Simulation summary

Task: estimate the PET-OMat-S (machine-learned potential) result for Mn$_{2}$Ru$_{3}$Pt$_{2}$Ni$_{3}$ (P4/mmm, tetragonal).
Answer: elastic stiffness c44 120.7 GPa, ν$_{VRH}$ 0.325, speed of sound (longitudinal, polycrystalline) 5.177 km/s, transverse sound velocity v$_{t}$ of the polycrystalline aggregate 2.639 km/s and θ$_{D}$ from the mean sound velocity 371.7 K

Q: What does PET-OMat-S (machine-learned potential) give for SrNiRuGe$_{2}$ (I-4m2, tetragonal)?
A: The elastic stiffness c44 is 57.70 GPa, the ν$_{VRH}$ is 0.248, the speed of sound (longitudinal, polycrystalline) is 4.464 km/s, the transverse sound velocity v$_{t}$ of the polycrystalline aggregate is 2.583 km/s and the θ$_{D}$ from the mean sound velocity is 320.7 K.

Q: What does r²SCAN give for K$_{2}$AgAuSe$_{2}$ (P-6m2, hexagonal)?
A: The elastic stiffness c44 is 13.82 GPa, the ν$_{VRH}$ is 0.293, the speed of sound (longitudinal, polycrystalline) is 3.205 km/s, the transverse sound velocity v$_{t}$ of the polycrystalline aggregate is 1.734 km/s and the θ$_{D}$ from the mean sound velocity is 191.4 K.

Task: estimate the WC result for MgHgPb2As4 (I-4).
Answer: elastic stiffness c44 22.44 GPa, ν$_{VRH}$ 0.341, speed of sound (longitudinal, polycrystalline) 3.212 km/s, transverse sound velocity v$_{t}$ of the polycrystalline aggregate 1.579 km/s and θ$_{D}$ from the mean sound velocity 169.8 K

Task: estimate the MACE-MPA-0 (machine-learned potential) result for Zr2AuAl (I4/mmm).
Answer: elastic stiffness c44 76.06 GPa, ν$_{VRH}$ 0.312, speed of sound (longitudinal, polycrystalline) 4.501 km/s, transverse sound velocity v$_{t}$ of the polycrystalline aggregate 2.355 km/s and θ$_{D}$ from the mean sound velocity 293.4 K

Task: estimate the MACE-MPA-0 (machine-learned potential) result for Pd$_{3}$InSn$_{2}$ (P6/mmm, hexagonal) (in the Ni$_{3}$InSn$_{2}$ lattice).
Answer: elastic stiffness c44 65.29 GPa, ν$_{VRH}$ 0.348, speed of sound (longitudinal, polycrystalline) 5.815 km/s, transverse sound velocity v$_{t}$ of the polycrystalline aggregate 2.810 km/s and θ$_{D}$ from the mean sound velocity 362.5 K

Q: What does GGA-PBEsol give for In$_{3}$AlNAs$_{3}$ (P3m1, trigonal)?
A: The elastic stiffness c44 is 23.90 GPa, the ν$_{VRH}$ is 0.321, the empirically estimated Vickers hardness is 4.181 GPa, the speed of sound (longitudinal, polycrystalline) is 4.399 km/s, the transverse sound velocity v$_{t}$ of the polycrystalline aggregate is 2.260 km/s and the θ$_{D}$ from the mean sound velocity is 263.6 K.

Q: What does PET-OMat-S (machine-learned potential) give for AgInSTe (R3m, rhombohedral)?
A: The elastic stiffness c44 is 10.15 GPa, the ν$_{VRH}$ is 0.411, the speed of sound (longitudinal, polycrystalline) is 3.175 km/s, the transverse sound velocity v$_{t}$ of the polycrystalline aggregate is 1.234 km/s and the θ$_{D}$ from the mean sound velocity is 133.4 K.

Task: estimate the SevenNet-l3i5 (machine-learned potential) result for Y$_{3}$FeAl$_{5}$ (P-62m, hexagonal) (remark: not the ground state).
Answer: elastic stiffness c44 47.23 GPa, ν$_{VRH}$ 0.296, speed of sound (longitudinal, polycrystalline) 5.238 km/s, transverse sound velocity v$_{t}$ of the polycrystalline aggregate 2.819 km/s and θ$_{D}$ from the mean sound velocity 342.8 K

Task: estimate the GGA-PBEsol result for yttrium monosulphide (YS) (Fm-3m, cubic) (in the LaS lattice).
Answer: elastic stiffness c44 17.47 GPa, ν$_{VRH}$ 0.245, speed of sound (longitudinal, polycrystalline) 4.245 km/s, transverse sound velocity v$_{t}$ of the polycrystalline aggregate 2.466 km/s and θ$_{D}$ from the mean sound velocity 280.8 K
As measured, YS (Fm-3m) has a transverse speed of sound of 3.18 km/s (from the elastic constants, on a single crystal). As measured, unstrained YS (Fm-3m) has a C44 of 30 GPa, a Poisson's ratio of 0.284 (single crystal, isotropic average of ultrasonic single-crystal elastic constants) and a Debye temperature of 358 K (single crystal, calorimetric, low-temperature specific heat). As measured, unstrained YS (NaCl type, Fm-3m) has a longitudinal speed of sound of 5.794 km/s (polycrystal).

Q: What does MACE-MPA-0 (machine-learned potential) give for ZnPdLa2Sb2O2 (P-4m2, tetragonal)?
A: The elastic stiffness c44 is 31.44 GPa, the ν$_{VRH}$ is 0.334, the speed of sound (longitudinal, polycrystalline) is 4.056 km/s, the transverse sound velocity v$_{t}$ of the polycrystalline aggregate is 2.027 km/s and the θ$_{D}$ from the mean sound velocity is 246.0 K.

Task: estimate the MACE-MPA-0 (machine-learned potential) result for ZnAlSbSe (R3m, rhombohedral).
Answer: elastic stiffness c44 19.59 GPa, ν$_{VRH}$ 0.302, speed of sound (longitudinal, polycrystalline) 4.173 km/s, transverse sound velocity v$_{t}$ of the polycrystalline aggregate 2.221 km/s and θ$_{D}$ from the mean sound velocity 246.2 K

Q: What does PET-MAD-S 1.6 (machine-learned potential) give for Ga$_{7}$N$_{5}$P$_{2}$ (I-4m2, tetragonal)?
A: The elastic stiffness c44 is 104.5 GPa, the ν$_{VRH}$ is 0.273, the empirically estimated Vickers hardness is 11.60 GPa, the speed of sound (longitudinal, polycrystalline) is 6.736 km/s, the transverse sound velocity v$_{t}$ of the polycrystalline aggregate is 3.762 km/s and the θ$_{D}$ from the mean sound velocity is 523.0 K.

Task: estimate the PET-MAD-S 1.6 (machine-learned potential) result for B7N5P2 (I-4m2).
Answer: elastic stiffness c44 311.1 GPa, ν$_{VRH}$ 0.169, empirically estimated Vickers hardness 34.08 GPa, speed of sound (longitudinal, polycrystalline) 12.95 km/s, transverse sound velocity v$_{t}$ of the polycrystalline aggregate 8.174 km/s and θ$_{D}$ from the mean sound velocity 1381 K

Task: estimate the PET-OMat-S (machine-learned potential) result for Ag$_{8}$Pb (I4/mmm, tetragonal).
Answer: elastic stiffness c44 26.90 GPa, ν$_{VRH}$ 0.396, speed of sound (longitudinal, polycrystalline) 3.067 km/s, transverse sound velocity v$_{t}$ of the polycrystalline aggregate 1.273 km/s and θ$_{D}$ from the mean sound velocity 160.5 K

Task: estimate the GFN1-xTB (tight binding) result for Ti4MoCN2 (P-6m2).
Answer: elastic stiffness c44 73.79 GPa, ν$_{VRH}$ 0.308, speed of sound (longitudinal, polycrystalline) 7.176 km/s, transverse sound velocity v$_{t}$ of the polycrystalline aggregate 3.777 km/s and θ$_{D}$ from the mean sound velocity 551.3 K

Q: What does GAM give for Sr$_{4}$Te$_{3}$ (R-3m, rhombohedral)?
A: The elastic stiffness c44 is 13.93 GPa, the ν$_{VRH}$ is 0.253, the speed of sound (longitudinal, polycrystalline) is 3.258 km/s, the transverse sound velocity v$_{t}$ of the polycrystalline aggregate is 1.874 km/s and the θ$_{D}$ from the mean sound velocity is 176.4 K.

Task: estimate the r²SCAN result for ZrPo (P63/mmc).
Answer: elastic stiffness c44 67.40 GPa, ν$_{VRH}$ 0.246, speed of sound (longitudinal, polycrystalline) 3.969 km/s, transverse sound velocity v$_{t}$ of the polycrystalline aggregate 2.304 km/s and θ$_{D}$ from the mean sound velocity 255.2 K

Task: estimate the PET-OMat-S (machine-learned potential) result for IrAg$_{2}$CuAl$_{4}$ (P3m1, trigonal).
Answer: elastic stiffness c44 25.12 GPa, ν$_{VRH}$ 0.383, speed of sound (longitudinal, polycrystalline) 4.533 km/s, transverse sound velocity v$_{t}$ of the polycrystalline aggregate 1.977 km/s and θ$_{D}$ from the mean sound velocity 263.6 K

Q: What does rigid-ion Morse (force field) give for Mg$_{2}$ZrGeO$_{6}$ (R3, rhombohedral)?
A: The elastic stiffness c44 is 113.5 GPa, the ν$_{VRH}$ is 0.284, the speed of sound (longitudinal, polycrystalline) is 8.530 km/s, the transverse sound velocity v$_{t}$ of the polycrystalline aggregate is 4.683 km/s and the θ$_{D}$ from the mean sound velocity is 706.6 K.

Q: What does MACE-MPA-0 (machine-learned potential) give for Y6FeAs2 (P-62m)?
A: The elastic stiffness c44 is 41.47 GPa, the ν$_{VRH}$ is 0.295, the speed of sound (longitudinal, polycrystalline) is 4.598 km/s, the transverse sound velocity v$_{t}$ of the polycrystalline aggregate is 2.478 km/s and the θ$_{D}$ from the mean sound velocity is 284.0 K.

Q: What does MACE-MPA-0 (machine-learned potential) give for V$_{2}$Ni$_{3}$ (I4/mmm, tetragonal)?
A: The elastic stiffness c44 is 115.0 GPa, the ν$_{VRH}$ is 0.328, the speed of sound (longitudinal, polycrystalline) is 5.956 km/s, the transverse sound velocity v$_{t}$ of the polycrystalline aggregate is 3.015 km/s and the θ$_{D}$ from the mean sound velocity is 442.5 K.

Q: What does MACE-MPA-0 (machine-learned potential) give for LaCoSnN (P4/nmm, tetragonal)?
A: The elastic stiffness c44 is 43.98 GPa, the ν$_{VRH}$ is 0.343, the speed of sound (longitudinal, polycrystalline) is 4.328 km/s, the transverse sound velocity v$_{t}$ of the polycrystalline aggregate is 2.114 km/s and the θ$_{D}$ from the mean sound velocity is 269.3 K.

Task: estimate the EAM (force field) result for AlW$_{7}$ (P4/mmm, tetragonal).
Answer: elastic stiffness c44 128.8 GPa, ν$_{VRH}$ 0.282, speed of sound (longitudinal, polycrystalline) 4.948 km/s, transverse sound velocity v$_{t}$ of the polycrystalline aggregate 2.725 km/s and θ$_{D}$ from the mean sound velocity 357.4 K

Q: What does r²SCAN+D3(BJ) give for carbon diselenide (CSe$_{2}$) (R-3m, rhombohedral)?
A: The elastic stiffness c44 is 1.18 GPa.

Task: estimate the SevenNet-0 (machine-learned potential) result for barium hexafluoroiridate(IV) (BaIrF$_{6}$) (R-3m, rhombohedral).
Answer: elastic stiffness c44 13.37 GPa, ν$_{VRH}$ 0.382, speed of sound (longitudinal, polycrystalline) 3.254 km/s, transverse sound velocity v$_{t}$ of the polycrystalline aggregate 1.420 km/s and θ$_{D}$ from the mean sound velocity 191.1 K

Task: estimate the PET-OMAD-S+D3(BJ) (machine-learned potential) result for Cs4CdAs2 (R-3m).
Answer: elastic stiffness c44 4.16 GPa, ν$_{VRH}$ 0.324, speed of sound (longitudinal, polycrystalline) 2.254 km/s, transverse sound velocity v$_{t}$ of the polycrystalline aggregate 1.149 km/s and θ$_{D}$ from the mean sound velocity 109.5 K

Q: What does MACE-MPA-0 (machine-learned potential) give for V$_{2}$CrIr$_{9}$ (P4/mmm, tetragonal)?
A: The elastic stiffness c44 is 252.8 GPa, the ν$_{VRH}$ is 0.233, the speed of sound (longitudinal, polycrystalline) is 5.906 km/s, the transverse sound velocity v$_{t}$ of the polycrystalline aggregate is 3.485 km/s and the θ$_{D}$ from the mean sound velocity is 475.7 K.

Task: estimate the PET-OMat-S (machine-learned potential) result for PrRhNiGeSb (P4/nmm, tetragonal).
Answer: elastic stiffness c44 65.33 GPa, ν$_{VRH}$ 0.289, speed of sound (longitudinal, polycrystalline) 4.649 km/s, transverse sound velocity v$_{t}$ of the polycrystalline aggregate 2.531 km/s and θ$_{D}$ from the mean sound velocity 314.7 K

Task: estimate the PET-OMAD-S (machine-learned potential) result for SrMgGa$_{4}$ (P6/mmm, hexagonal).
Answer: elastic stiffness c44 29.90 GPa, ν$_{VRH}$ 0.258, speed of sound (longitudinal, polycrystalline) 3.858 km/s, transverse sound velocity v$_{t}$ of the polycrystalline aggregate 2.202 km/s and θ$_{D}$ from the mean sound velocity 265.2 K

Q: What does SevenNet-0 (machine-learned potential) give for Sn$_{2}$GeSiO$_{8}$ (I-4, tetragonal)?
A: The elastic stiffness c44 is 25.45 GPa, the ν$_{VRH}$ is 0.389, the speed of sound (longitudinal, polycrystalline) is 6.206 km/s, the transverse sound velocity v$_{t}$ of the polycrystalline aggregate is 2.646 km/s and the θ$_{D}$ from the mean sound velocity is 407.0 K.

Task: estimate the MACE-MPA-0 (machine-learned potential) result for Zn$_{2}$AuAl (P4/mmm, tetragonal).
Answer: elastic stiffness c44 9.55 GPa and ν$_{VRH}$ 0.414